crystal  symmetry  case  method  result  lab value
NbSi5C6  P3m1, #156  (0001) plane strained biaxially by +1.6%, remaining dimensions unchanged  GFN1-xTB (tight binding)  computed bandgap energy 0.00 eV  -
SnNbS2Se2  P3m1  at 4 GPa  PBE+D3(BJ)  ΔV/V -6.747 %  -
B1 potassium chloride  -  -  GW (G₀W₀@LDA)  computed bandgap energy 8.08 eV  band gap 8.5 eV
ordered In0.75Ga0.25As  Pmm2, #25  -  PBEsol  Voigt–Reuss–Hill shear modulus 28.68 GPa; Hill Young's modulus EH 73.90 GPa; ν_VRH 0.288; HV (empirical estimate) 4.330 GPa; polycrystalline longitudinal sound velocity 4.177 km s⁻¹; polycrystalline transverse sound velocity 2.277 km s⁻¹  -
Sr4Fe5P5  Cmcm  -  PBE  mean atomic volume 19.5 A^3/atom  -
ordered Sn0.5Ge0.5  P2, #3  -  PBEsol  shortest Sn–X distance (X any atom) 2.800 Å  -
face-centered cubic cobalt  -  -  PBE  D(E) averaged from about 0.2 eV below to about 0.2 eV above EF 1.174 states/eV per atom; ⟨vF⟩ 3.743 10⁵ m/s; spin polarisation near the Fermi level -73.58 %; largest local magnetic moment (spin contribution) 1.739 μB  Co (cubic close-packed (fcc), nanocrystalline, Fm-3m): ordered moment 1.8 μB (film, 21.6 nm, for Co, 300 K, SQUID magnetometry)
In2GaAlSb4  R3m  -1% uniaxial strain along [11-20]  LDA  mean atomic volume 30.7 A^3/atom  -